Formula & Symmetry & Functional & Calculated bandgap energy [eV] & experiment \\
\hline
TlNi$_2$S$_3$ & R$\bar{3}$m & r²SCAN+rVV10 & 0.53 & - \\
Ba2ScSbO6 & Fm-3m & PBE & 3.25 & band gap 4.2 eV (powder, diffuse reflectance) \\
SrHgSeS & Cm & r²SCANh & 2.56 & - \\
KP$_{3}$Zn$_{4}$ & R$\bar{3}$m, #166 & r2SCAN & 0.73 & - \\
AuH$_{2}$LiO$_{2}$ & Pccm, #49 & HSE06 & 2.00 & - \\
BiMnCrTe$_4$ & R3m & r²SCAN+rVV10 & 0.00 & - \\
Na$_2$SnI$_4$ & P$\bar{1}$ & r2SCAN & 2.07 & - \\
Mn3Pt & P-4m2 & r2SCAN & 0.00 & Mn3Pt (cubic L1_2, Pm-3m): band gap 0 eV (metallic, no gap) \\
LiI·H$_2$O & Pmma & rev-vdW-DF2 & 3.39 & - \\
Li$_4$WO$_5$ & C2/m & r²SCAN+U & 3.48 & Li4WO5 (P-1): band gap 4.12 eV (powder, UV-Vis diffuse reflectance) \\
HgCl & I4/mmm & G0W0 with spin-orbit coupling & 4.00 & band gap 3.5 eV \\
CsBr$_4$Cl & P2$_1$/m & HSE06 & 2.94 & - \\